First-principles data

monoclinic ordered InGa₀.₅Al₀.₅O₃ (Cm) by DFT-PBEsol → volume 12 Å^3/atom
cubic LiAlPtSn (F4̄3m) by DFT-PBEsol → density of states within about 0.2 eV of the Fermi energy 0.240 states/eV per atom, Fermi-surface average of v_F 7.158 10⁵ m/s, Hill-averaged shear modulus G_H 21.82 GPa, VRH Young's modulus 61.33 GPa, C11 124.0 GPa, C12 100.4 GPa
Hf2ZrCN2 (C2), C2 order by DFT-r2SCAN (remark: doubtful: it includes the strain energy of another functional's geometry) → formation energy per atom -1.8 eV atom⁻¹
cubic SrTiO₃ by PBE+U (remark: without LO-TO splitting) → top zone-centre optical mode 531 1/cm [experiment: highest zone-centre phonon 546 cm⁻¹ (cubic perovskite, earlier experimental reports)]
CoTiO₂Br₂, freestanding sheet, uniaxial ΔL/L_0 = -1% along the in-plane direction orthogonal to a shortest lattice vector by DFT-PBEsol (remark: doubtful) → WF 5.7 eV
CdCl2-type NiI₂ (R3̄m) by rev-vdW-DF2 (remark: not the ground state) → calculated density 5.989 g/cm3, average nearest-neighbour interatomic distance 2.721 Å, a 3.918 Å, c 19.56 Å, average distance from the I site to its 3 nearest neighbors 2.721 Å [experiment: density 5.834 g/cm³ (hexagonal), a = 3.9 Å (rhombohedral layered, hexagonal setting, XRD)]
monoclinic C₂Si₃ (C2/m) by TPSS → density of states within about 0.2 eV of the Fermi energy 0.122 states/eV per atom
rhombohedral SbAlNP (R3m) by DFT-PBEsol → formation energy per atom -0.3 eV atom⁻¹
trigonal Hf₅NbC₃N₃ (P3m1), (0001) in-plane biaxial strain of +1% by DFT-PBE → a 3.265 Å, c 15.71 Å, calculated density 12.17 g/cm3, average nearest-neighbour interatomic distance 2.285 Å, minimum distance from N to its nearest neighbors 2.283 Å, largest N–ligand distance in the first coordination shell 2.328 Å
GaAl2AsSb2 (Imm2), at 3 GPa by HSE06@PBE → calculated energy gap 1.2 eV
trigonal ordered Mg₀.₂₅Cd₀.₇₅O (P3m1), uniaxial strain ∥ [0001]: +1%, transverse dimensions constant by DFT (LDA) (remark: doubtful: the gap is so narrow that the bands may be crossed or inverted) → calculated energy gap 0.1 eV
trigonal HfTi₃AlN₃ (P3̄m1) by PET-OMat-S (machine-learned potential) → Hill-averaged shear modulus G_H 124.9 GPa, VRH Young's modulus 306.9 GPa, C11 350.7 GPa, C12 96.00 GPa, C13 117.0 GPa, C33 333.4 GPa
orthorhombic IrPtSi₂ (Pmn2₁) by DFT (LDA) → density of states within about 0.2 eV of the Fermi energy 0.134 states/eV per atom
Zn3P2 (P-3m1) by DFT-PBEsol → density of states within about 0.2 eV of the Fermi energy 0.202 states/eV per atom
tetragonal Cs₂AuO₄ (I4/mmm) by SevenNet-l3i5 (machine-learned potential) → Hill-averaged shear modulus G_H 17.09 GPa, VRH Young's modulus 44.59 GPa, C11 91.23 GPa, C12 32.24 GPa, C13 21.27 GPa, C33 41.10 GPa
cubic Au₃Cd (Pm3̄m), under 12 GPa pressure by AM05 (remark: without LO-TO splitting) → top zone-centre optical mode 178 1/cm